When Hg4SSe3 (Cm) is calculated with LDA (remark: without LO-TO splitting), the highest-frequency Γ mode without LO–TO splitting is 251 cm-1.
When RuPdGe$_{2}$ (Pmc2$_{1}$, #26) is calculated with PET-OMAD-S (machine-learned potential) (remark: without LO-TO splitting), the highest-frequency Γ mode without LO–TO splitting is 278 cm-1.
We ran PBEsol on Zr3Ni3Sb4 (I-43d) (at 7.5 GPa) (remark: without LO-TO splitting) and found that its highest-frequency Γ mode without LO–TO splitting is 304 cm-1.
We ran PBE on ZnTe (F-43m) (-1% biaxial strain in the (001) plane) (remark: without LO-TO splitting) and found that its highest-frequency Γ mode without LO–TO splitting is 171 cm-1. In the lab, unstrained ZnTe (zinc blende, F-43m) shows a highest zone-centre phonon of 177 cm⁻¹ (single crystal, 300 K, off-resonance Raman).